Simulation summary

PBEsol predicts that CdIn2SnO6 in P-6m2 has an average volume per atom of 13.7 Å³/atom.
PBEsol predicts that Al3Cu3Co in #160 (+1.2% isotropic strain within the (0001) plane) has an average volume per atom of 12.8 Å³/atom.
As measured, VTaO5 (Pnma) at ambient pressure has a volume of 16.19 Å³/atom (diffraction). PBEsol gives VTaO5 in #6 (P = 4.5 GPa) an average volume per atom of 11.8 Å³/atom.
Experiment gives unstrained Si3N4 (P31c) a volume of 10.49 Å³/atom (diffraction). MACE-MPA-0 (machine-learned potential) predicts that alpha-Si3N4 (-0.75% isotropic strain within the (0001) plane) has an average volume per atom of 10.5 Å³/atom.
PET-OMAD-S (machine-learned potential) gives SnPbBa2O6 in #123 (uniaxial [110] strain of +0.5%) an average volume per atom of 15.0 Å³/atom.
PBE predicts that Cd6SSe2Te3 in #8 (-2.25% isotropic strain within the (001) plane) has an average volume per atom of 31.7 Å³/atom.
As measured, CO2 (Pa-3) has a volume of 14.82 Å³/atom (150 K, diffraction). PBE gives CO2 in #15 an average volume per atom of 8.0 Å³/atom.
r²SCAN predicts that Ta4GeC3 in #215 has an average volume per atom of 16.1 Å³/atom.